{"formula": "tongbaite (Cr₃C₂)", "xc": "r2SCAN+D4", "isotropic shear modulus [GPa]": 170, "isotropic Young's modulus [GPa]": 413, "isotropic Poisson's ratio": 0.215, "elastic constant C11 [GPa]": 357, "elastic constant C12 [GPa]": 148, "elastic constant C13 [GPa]": 152, "measured": "shear modulus = 182 GPa (polycrystal, ultrasonic interferometry), Young's modulus = 370 GPa (orthorhombic), Poisson's ratio = 0.22 (orthorhombic)"}
{"formula": "Li₂GeO₃", "sg": "Cmc2₁, No. 36", "xc": "r2SCAN0", "highest phonon at Γ with LO-TO splitting [cm⁻¹]": 941}
{"formula": "ZrSiS", "sg": "P4/nmm, No. 129", "xc": "r2SCAN+D4", "volume [Å³/atom]": 17.0, "measured": "volume = 16.86 Å³/atom (diffraction)"}
{"formula": "FeCaSi₂O₆ hedenbergite", "xc": "PBE+U", "spin moment of Fe [μB]": 3.46}
{"formula": "orthorhombic K₃SbS₄", "xc": "BLYP", "calculated least direct gap [eV]": 1.93}
{"formula": "pyrite-type OsS₂", "case": "structure relaxed at the r²SCAN level", "xc": "QSGW with the vertex", "calculated least direct gap [eV]": 1.32}
{"formula": "bismuthinite (Bi₂S₃)", "xc": "revPBE", "remark": "it relaxed far from the starting structure; of the electrons alone, at long wavelengths", "refractive index": 2.67, "birefringence": 1.26}
{"formula": "Rh₃Nb", "sg": "Pm-3m, No. 221", "xc": "PBE+D3", "volume [Å³/atom]": 14.3, "measured": "volume = 14.34 Å³/atom (diffraction)"}